DFT results

formula, space group, case, theory, remark, result, experiment
MgSn4Te5, "I4/m, No. 87", -, sX-LDA, -, calculated band gap 0.21 eV, -
Ag9Cu (101) surface, "P4/m, No. 83", slab thickness = 10.1 Å, PBEsol, "doubtful: the cell, or its vacuum, may be too small for this result", work function Φ 4.22 eV, -
Pt5Ni4 (100) surface, "C2/m, No. 12", slab thickness = 8.0 Å, mBEEF, -, work function Φ 4.74 eV, -
La2Ir4InGa3, "P-4m2, No. 115", -, PBEsol, -, C33 203.7 GPa; C44 31.01 GPa; Hill-averaged Poisson ratio 0.383, -
"lead(II,IV) oxide (Pb3O4)", "Pbam, No. 55", -, HSE06, -, calculated band gap 1.85 eV, "Pb3O4 (P42/mbc): band gap = 2.1 eV (powder, optical)"
CaPd2Sn (10-10) surface, "P63/mmc, No. 194", slab thickness = 3.9 Å, HSE06, -, calculated band gap 0.00 eV, -
Na2BiInSe4, P2/m, "neutral Bi-on-Na antisite (site 1 of 2), 32-atom cell", HSE06, doubtful, calculated E_gap (HOMO-LUMO) 0.139 eV, -
PtPdNi2, "R-3m, No. 166", -, EAM (force field), without LO-TO splitting, highest optical phonon frequency at Γ 289 cm^-1, -
ε-indium(III) sulfide, -, "Se incorporated on the S sublattice, site fraction 1/24", MS0, -, calculated width of the largest electronic gap close to E_F 1.014 eV; calculated E_gap (HOMO-LUMO) 1.014 eV, "undoped In2S3 (β, I41/amd): band gap = 2.0 eV (direct)"
Co2Pd2Ni3 (010) surface, "Imm2, No. 44", slab thickness = 8.8 Å, r2SCAN, -, work function Φ 4.68 eV, -
stannite-type Cu2HgSnTe4, -, "Ti incorporated on the Sn sublattice, site fraction 1/4", HISS+SOC, -, calculated width of the largest electronic gap close to E_F 0.859 eV; calculated E_gap (HOMO-LUMO) 0.859 eV, -
AsP5, "Cm, No. 8", "2D slab, 1-layer-thick film", r2SCAN+D3(BJ), -, cleaving energy 0.42 J m⁻², -
Y2OS2, "P21/c, No. 14", "Br incorporated on the S sublattice (5-fold site), site fraction 1/16", HSE06, -, calculated width of the largest electronic gap close to E_F 3.182 eV; calculated E_gap (HOMO-LUMO) 0.055 eV; net spin magnetic moment per cell 1 μB; largest on-site spin moment 0.112 μB, -
Mg2Pb5Se7, "P-1, No. 2", "Na incorporated on the Mg sublattice, site fraction 1/4", vdW-DF-cx, doubtful: it includes the strain energy of another functional's geometry, energy of substitution 0.72 eV, -
ZrZn2Sb, I-4m2, "(100) surface, 7.9 Å film", r2SCAN, -, mean nearest-neighbour distance 2.827 Å; film thickness t from the outermost nuclear positions 6.288 Å; minimum atomic pair distance r_min 2.803 Å, -
Li2BaGeO4, "I-42m, No. 121", -, rigid-ion Morse (force field), -, atomic volume 13.0 Å³/atom, -